{"formula": "ZnTe", "sg": "P42/mnm", "xc": "DFT (r2SCAN)", "volume per atom [A^3/atom]": 30.1, "experiment": "ZnTe (F-43m): volume = 28.22 Å³/atom (diffraction)"}
{"formula": "AgAuLa2", "sg": "R-3m, rhombohedral", "xc": "WC", "volume per atom [A^3/atom]": 29.4}
{"formula": "B2Ir3Lu", "sg": "P6/mmm, hexagonal", "xc": "DFT (r2SCAN)", "volume per atom [A^3/atom]": 13.2}
{"formula": "Se2Ti", "sg": "Pnma, orthorhombic", "xc": "DFT-PBEsol", "volume per atom [A^3/atom]": 17.7, "experiment": "Se2Ti (P-3m1): volume = 21.60 Å³/atom (diffraction)"}
{"formula": "La2RuSe", "sg": "P4/mmm, tetragonal", "xc": "mBEEF", "volume per atom [A^3/atom]": 26.7}
{"formula": "CsKNaRbS2", "sg": "Pmm2, orthorhombic", "xc": "DFT (LDA)", "volume per atom [A^3/atom]": 29.6}
{"formula": "BrCsF2Sn", "sg": "Cm, monoclinic", "xc": "DFT-PBEsol", "volume per atom [A^3/atom]": 29.7}
{"formula": "GaAl3P2Bi2", "sg": "R3m", "case": "+0.75% biaxial strain in the (0001) plane", "xc": "SG4", "volume per atom [A^3/atom]": 25.7}